First-principles data

## H4SnNBr3 (space group R3)
MACE-MPA-0 (machine-learned potential) results
formation enthalpy: -0.78 eV atom⁻¹

## monoclinic Al2 Ga1 In1 P2 Sb2 (space group No. 3)
PBEsol+D3(BJ)+SOC results
remark: doubtful: the gap is so narrow that the bands may be inverted
electron effective mass m*: 0.13 m0

## rhombohedral magnesium lead fluoride (MgPbF6) (space group No. 148)
DFT-r2SCAN results
density ρ: 5.221 g/cm^3
mean nearest-neighbour distance: 1.994 angstrom
unit-cell parameter a: 5.184 angstrom
length of lattice vector c: 14.17 angstrom
average of the 6 shortest interatomic distances from the Mg site: 1.982 angstrom
expt.: a = 5.25, c = 13.96 Å

## rhombohedral hafnium gallium carbide (Hf5Ga2C3) (space group No. 166), at a pressure of 12 GPa
DFT-r2SCAN results
average volume per atom: 14.5 A^3/atom

## Ag2HgGeTe4 (space group I-42m)
DFT-HSE06 results
remark: doubtful: it includes the strain energy of another functional's geometry
formation enthalpy: -0.19 eV atom⁻¹

## RbHI2 (space group C2/c)
LAK results
calculated smallest direct gap: 4.412 eV

## monoclinic Ga5 In1 Se3 Te3 (space group No. 8)
rVV10 results
direction-averaged hole mass mh (harmonic mean): 0.192 m0
Hill-averaged shear modulus GH: 14.90 GPa
Young's modulus (Voigt–Reuss–Hill average): 37.56 GPa
Poisson's ratio (Voigt–Reuss–Hill average): 0.261

## monoclinic Al1 B1 Ga1 In1 P4 (space group No. 6), -1.2% [001] uniaxial strain
DFT-r2SCAN results
remark: without LO-TO splitting
top zone-centre optical mode: 635 cm-1

## rhombohedral Cu3 S3 Ta1 Te1 (space group No. 160), +1.12% shear deformation between [0001] and [1-100]
DFT-PBEsol results
calculated band-gap energy: 1.50 eV

## tetragonal Be1 Cd1 P4 Si1 Sn1 (space group No. 82)
DFT-r2SCAN results
electron effective mass m*: 0.31 m0

## monoclinic As2 Sb1 Sc6 Se3 (space group No. 12)
r2SCAN+SOC results
density of states N(E) averaged over approximately EF ± 0.4 eV: 0.439 states/eV per atom

## trigonal calcium zinc arsenide (CaZn2As2) (space group No. 164)
DFT-PBEsol results
average volume per atom: 20.4 A^3/atom
expt.: volume 21.03 Å³/atom (diffraction)

## cubic Al1 As1 Ca2 O6 (space group No. 225)
DFT (LDA) results
formation enthalpy: -2.84 eV atom⁻¹

## ZnSe (space group P63/mmc)
DFT-HSE06 results
remark: doubtful: it includes the strain energy of another functional's geometry
relative energy vs. the sphalerite-type polymorph: 332.3 meV per atom

## monoclinic cesium thallium indium bromide (Cs2TlInBr4) (space group No. 10)
DFT-PBEsol results
remark: without LO-TO splitting
top zone-centre optical mode: 90 cm-1

## orthorhombic Nb-Pt compound NbPt (space group No. 38), ε = +1% along [001], all other strain components zero
PET-MAD-S 1.6 (machine-learned potential) results
frequency of the lowest Γ-point optical mode (negative values denote imaginary frequencies): 78.70 cm-1